First-principles data

HSE06@PBE gives cubic SrZrO3 in Pm-3m a calculated band-gap energy of 5.23 eV.

r2SCAN gives W7Co in C2/m (on the lattice of W7Mo) an average nearest-neighbour interatomic distance of 2.726 angstrom and a mean bond length between the Co site and its 8 nearest neighbours of 2.748 angstrom.

As measured, Ru (hcp, P63/mmc) has a density of 12.2 g/cm³ (293 K). PBEsol predicts that Ru (ruthenium) in Fm3̄m has a density ρ of 12.57 g/cc, an average nearest-neighbour interatomic distance of 2.663 angstrom, a length of lattice vector a of 3.766 angstrom and a mean bond length between the Ru site and its 12 nearest neighbours of 2.663 angstrom.

As measured, In0.75Ga0.25P (P63mc) has a band gap of 1.6 eV (nanostructure, 10 K, photoluminescence assigned to band-to-band emission). GLLB-SC gives GaIn₃P₄ in P4̄3m a calculated band-gap energy of 1.71 eV.

PBEsol gives NiCo₂Si₆ in Immm (+1.5% uniaxial strain along [001], other dimensions held) a density of states N(E) averaged over approximately EF ± 0.2 eV of 0.239 states/eV per atom, a ΔE vs. the undeformed cell of 2.723 meV/atom and a uniaxial stress (tension positive) of 4.655 GPa.

TPSS predicts that Ga₂SbB₃N₆ in P3m1 has a density of states N(E) averaged over approximately EF ± 0.4 eV of 0.139 states/eV per atom.

Experimentally, Si0.5Ge0.5 (alloy, amorphous) has an optical gap of 1.43 eV (film, hydrogenated a-Si,Ge:H, about 50 at.% Ge, magnetron sputtered, Tauc plot). PBE0 predicts that wurtzite SiGe in P6₃mc (+4.5% biaxial strain in the (0001) plane, other dimensions held) has a calculated band-gap energy of 1.05 eV.

HSE06 gives a 2D sheet of Sb₂SeTe₂ a calculated band-gap energy of 1.15 eV.